- Hg2PI (P3m1): PBEsol ΔHf 0.03 eV atom⁻¹
- Al1 B1 Ga2 P4 (#160): LDA ΔHf -0.30 eV atom⁻¹
- InGaP2 (R-3m): PET-OMAD-S (machine-learned potential) ΔHf -0.04 eV atom⁻¹
- La4 Se3 (#166): PBE (remark: doubtful: it includes the strain energy of another functional's geometry) ΔHf -1.60 eV atom⁻¹
- ordered Mg0.5Zn0.5O (#156): PBEsol ΔHf -2.06 eV atom⁻¹
- Cl6 Cs2 Cu1 In1 (#164): PBEsol ΔHf -1.42 eV atom⁻¹
- ordered In0.25Sc0.25Al0.5N (#156): r2SCAN (remark: doubtful: it includes the strain energy of another functional's geometry) ΔHf -1.22 eV atom⁻¹
- ScHf3Al12 (P4mm): PBEsol (remark: doubtful: it includes the strain energy of another functional's geometry) ΔHf -0.42 eV atom⁻¹
- ordered Ba0.5Sr0.5ZrO3 (#121): PBEsol (remark: doubtful: it includes the strain energy of another functional's geometry) ΔHf -3.39 eV atom⁻¹
- Ag1 Fe1 Ge1 O4 (#180): PBE+U ΔHf -1.50 eV atom⁻¹
- Co2 Cu1 Pt1 (#8): BLYP (remark: doubtful: it includes the strain energy of another functional's geometry) ΔHf 0.08 eV atom⁻¹
- ordered Sn0.2Si0.8C (#160): WC (remark: doubtful: it includes the strain energy of another functional's geometry) ΔHf 0.07 eV atom⁻¹
- Au1 Cu5 Sn6 (#164): revPBE (remark: doubtful: it includes the strain energy of another functional's geometry) ΔHf 0.07 eV atom⁻¹
- La3 O6 Sc1 (#156): r2SCAN (remark: doubtful: it includes the strain energy of another functional's geometry) ΔHf -3.67 eV atom⁻¹
- Al3 B5 N8 (#25): optB88-vdW (remark: doubtful: it includes the strain energy of another functional's geometry) ΔHf -1.05 eV atom⁻¹
- 15R-ZnS (#160), input structure: variant 2 in space group R3m: PET-OMAD-S (machine-learned potential) ΔHf -0.83 eV atom⁻¹; vs observed: ZnS (sphalerite, F-43m): formation enthalpy = -202.9 kJ/mol (298 K)
- Cr4 Ge1 S8 (#216): RPBE (remark: doubtful: it includes the strain energy of another functional's geometry) ΔHf -0.51 eV atom⁻¹
- SnMoS4 (P3m1): PET-MAD-S 1.6 (machine-learned potential) (remark: doubtful: it includes the strain energy of another functional's geometry) ΔHf -0.53 eV atom⁻¹
- ordered Sn0.5Si0.5O2 (#4): PBE ΔHf -2.05 eV atom⁻¹
- Bi1 Ta1 Te4 (#187): rev-vdW-DF2 ΔHf -0.07 eV atom⁻¹
- M-YTaO4: PBE ΔHf -3.32 eV atom⁻¹; vs observed: formation enthalpy = -2067 kJ/mol (powder, 298 K, oxide melt solution calorimetry)
- Hf3NbO8 (Amm2): r2SCAN ΔHf -3.54 eV atom⁻¹
- MgAl2HfO6 (Pmma), Pmma order with 67% unlike pairs: MACE-MPA-0 (machine-learned potential) ΔHf -3.13 eV atom⁻¹
- ordered MgS0.6Se0.4 (#160): PBEsol+D3 ΔHf -1.39 eV atom⁻¹
- Ag1 Al1 Li2 (#225): RPBE ΔHf -0.15 eV atom⁻¹
- C1 N1 Ru1 W1 (#25): LDA (remark: doubtful: it includes the strain energy of another functional's geometry) ΔHf 0.08 eV atom⁻¹
- ordered Mo0.25W0.75S2 (#44): PBE+D3(BJ) ΔHf -0.96 eV atom⁻¹
- Cd3SeTe2 (P3m1), P3m1 order with 17% unlike pairs: r2SCAN (remark: doubtful: it includes the strain energy of another functional's geometry) ΔHf -0.60 eV atom⁻¹
- Pb1 Te3 Tl4 (#140): WC (remark: doubtful: it includes the strain energy of another functional's geometry) ΔHf -0.26 eV atom⁻¹
- ordered MoS0.25Te1.75 (#6): rev-vdW-DF2 ΔHf -0.33 eV atom⁻¹
- AsP, sheet: LDA ΔHf 0.16 eV atom⁻¹
- BN (P-6m2): MS2 ΔHf 1.40 eV atom⁻¹; vs observed: BN (hexagonal, P63/mmc): formation enthalpy = -60.7 kcal/mol, or -1.32 eV/atom (298 K, combustion calorimetry)